{"compound": "zinc-blende CdO", "system": "neutral H interstitial, 32-atom cell", "method": "GGA-PBEsol", "max. displacement of host atoms [Å]": 0.584}
{"compound": "ordered GaSe0.5S0.5", "space_group": "No. 164", "system": "atomically thin sheet, 1 layer", "method": "PBE+D3(BJ)", "average nearest-neighbor distance ⟨dNN⟩ [Å]": 2.411, "thickness d from the bottommost to the topmost atom [Å]": 4.726, "unit-cell parameter a [Å]": 3.679}
{"compound": "zinc-blende CdTe", "space_group": "F-43m", "method": "GGA-PBEsol", "unit-cell parameter a [Å]": 6.489, "density ρ [g/cc]": 5.835, "average nearest-neighbor distance ⟨dNN⟩ [Å]": 2.810, "average distance from Cd to its 4 nearest neighbors [Å]": 2.810, "measured": "a = 6.482 Å (zinc blende), density 5.86 g/cm³ (300 K)"}
{"compound": "Li2LuCl5", "space_group": "I4/m", "system": "(100) surface, 4.0 Å film", "method": "PET-MAD-S 1.6 (machine-learned potential)", "surface energy σ [J m⁻²]": 0.55}
{"compound": "BiScSn2Sb2Te8", "system": "atomically thin sheet", "method": "GGA-PBE", "remark": "doubtful: it includes the strain energy of another functional's geometry", "enthalpy of mixing from the two-dimensional end members SnBiSbTe4 and SnScSbTe4 of the same structure type [meV per atom]": 2.239}
{"compound": "2H-Ge", "system": "As on a lattice site, 1 in 36", "method": "r2SCAN+D3(BJ)", "remark": "doubtful: it includes the strain energy of another functional's geometry", "substitutional energy [eV]": 0.57}
{"compound": "(001)-oriented orthorhombic NiGe surface", "system": "8.6 Å film", "method": "RPBE", "work function [eV]": 4.18}
{"compound": "TiSb2", "space_group": "I4/mcm", "system": "(101) surface, 10.8 Å film", "method": "GGA-PBEsol", "surface energy σ [J m⁻²]": 1.09}
{"compound": "SiGe", "space_group": "I-4m2", "system": "Al substituting for Si (next to 2 Ge and 2 Si), 1 in 15", "method": "r2SCAN meta-GGA", "unit-cell parameter a [Å]": 3.942, "unit cell dimension c [Å]": 16.63, "mean dopant-site bond length (CN = 4) [Å]": 2.450, "volume change per atom [%]": 0.851}
{"compound": "Ga6PAs2Sb3", "space_group": "No. 6", "method": "GGA-PBEsol", "unit-cell parameter a [Å]": 7.167, "b-axis lattice constant [Å]": 4.144, "unit cell dimension c [Å]": 10.14}
{"compound": "ReMoS4", "space_group": "No. 6", "system": "atomically thin sheet, 1 layer", "method": "PBE+D3(BJ)", "cleavage energy [J m⁻²]": 0.58}
{"compound": "PbGeAs2", "space_group": "Cm", "method": "PBE+D3(BJ)", "formation energy from the elements [eV/atom]": 0.12}
{"compound": "(11-20)-oriented PtK2C2 surface", "space_group": "No. 164", "system": "10.2 Å film", "method": "DFT-LDA", "remark": "doubtful: it includes the strain energy of another functional's geometry", "surface energy σ [J m⁻²]": 0.49}
{"compound": "Cs2MgZnF6", "space_group": "Fm-3m", "method": "PBEsol+U", "volume per atom [Å^3/atom]": 14.5}
{"compound": "ordered Sn0.05Ge0.05Si0.9", "space_group": "No. 8", "method": "MACE-MPA-0 (machine-learned potential)", "longitudinal sound velocity vl (polycrystalline) [km s⁻¹]": 7.237, "transverse wave speed cT in a polycrystalline solid [km s⁻¹]": 4.049, "Debye temperature derived from elastic moduli [K]": 484.4}
{"compound": "ordered SiSe0.25S1.75", "system": "atomically thin sheet", "method": "GGA-PBE", "highest zone-center phonon frequency of the computed cell [cm^-1]": 597.0, "enthalpy of mixing from the two-dimensional end members SiS2 and SiSe2 of the same structure type [meV per atom]": 2.239}
{"compound": "ScInAlN3", "space_group": "P3m1", "system": "Sn substituting for In, 1 in 4", "method": "GGA-PBE", "remark": "doubtful: it includes the strain energy of another functional's geometry", "substitutional energy [eV]": 1.17}
{"compound": "GeSi7", "space_group": "P1", "system": "neutral Ge-on-Si antisite (site 3 of 7), 32-atom cell", "method": "HSE06@PBE", "theoretical largest gap near EF [eV]": 1.148, "theoretical gap between the highest occupied and lowest unoccupied levels [eV]": 1.148}
{"compound": "WSSe", "space_group": "R3m", "system": "sheet, 4 layers", "method": "DFT-LDA", "remark": "doubtful", "work function [eV]": 5.83}
{"compound": "PtNiGe2", "space_group": "Pmn21", "system": "(100) surface, 3.6 Å film", "method": "GGA-PBE", "DOS within ~0.2 eV of EF [states/eV per atom]": 0.430}
{"compound": "(0001)-oriented Al3Cu2 surface", "space_group": "No. 164", "system": "5.1 Å film", "method": "EAM (force field)", "surface energy σ [J m⁻²]": 1.00}
{"compound": "(100)-oriented PbFCl-type BaFI surface", "system": "13.8 Å film", "method": "GGA-PBEsol", "average nearest-neighbor distance ⟨dNN⟩ [Å]": 2.902, "height difference between the highest and lowest nuclei in the film [Å]": 11.93, "shortest interatomic contact [Å]": 2.534}
{"compound": "InGaSb2", "space_group": "P3m1", "system": "(11-20) surface, 6.8 Å film", "method": "SCAN", "ionization potential (IP) [eV]": 5.05}
{"compound": "ordered WS1.5Se0.5", "space_group": "No. 8", "system": "atomically thin sheet, 1 layer", "method": "PBE+D3(BJ)", "harmonic mean of the directional hole effective masses [mₑ]": 0.438}
{"compound": "quartz (SiO2)", "space_group": "No. 154", "system": "(10-10) face, 11.4 Å film", "method": "GGA-PBEsol", "remark": "doubtful: the cell's symmetry or starting geometry may have kept it from a lower structure", "surface energy σ [J m⁻²]": 2.53, "measured": "surface energy 1.03 J/m² (quartz, single crystal, (10-10) face, fracture surface energy)"}
{"compound": "W2SSeTe2", "space_group": "P3m1", "method": "rev-vdW-DF2", "theoretical largest gap near EF [eV]": 0.370, "theoretical gap between the highest occupied and lowest unoccupied levels [eV]": 0.370}
{"compound": "hcp Zn", "space_group": "P63/mmc", "method": "GGA-PBE", "volume per atom [Å^3/atom]": 15.3, "measured": "volume 15.21 Å³/atom (diffraction)"}
{"compound": "GaScAlYN4", "space_group": "No. 8", "method": "MACE-MPA-0 (machine-learned potential)", "formation energy from the elements [eV/atom]": -1.12}
{"compound": "Zr2CN", "space_group": "No. 123", "method": "r2SCAN meta-GGA", "DOS within ~0.4 eV of EF [states/eV per atom]": 0.237}
{"compound": "InS", "space_group": "No. 194", "system": "Pb substitutional on In, 1 in 16", "method": "optB86b-vdW", "remark": "doubtful: the moment doesn't fit the electron count, so bands are partly filled on this k-mesh", "net spin magnetic moment per cell [Bohr magnetons]": 0.555, "largest local spin magnetic moment μ_spin [Bohr magnetons]": 0.090}
{"compound": "In3As2Sb", "space_group": "I-4m2", "system": "(100) surface, 4.4 Å film", "method": "HSE06 hybrid DFT", "electron affinity (EA) [eV]": 3.46}
{"compound": "(100)-oriented ε-Ti2N surface", "space_group": "No. 136", "system": "7.4 Å film", "method": "GGA-PBEsol", "work function [eV]": 3.34}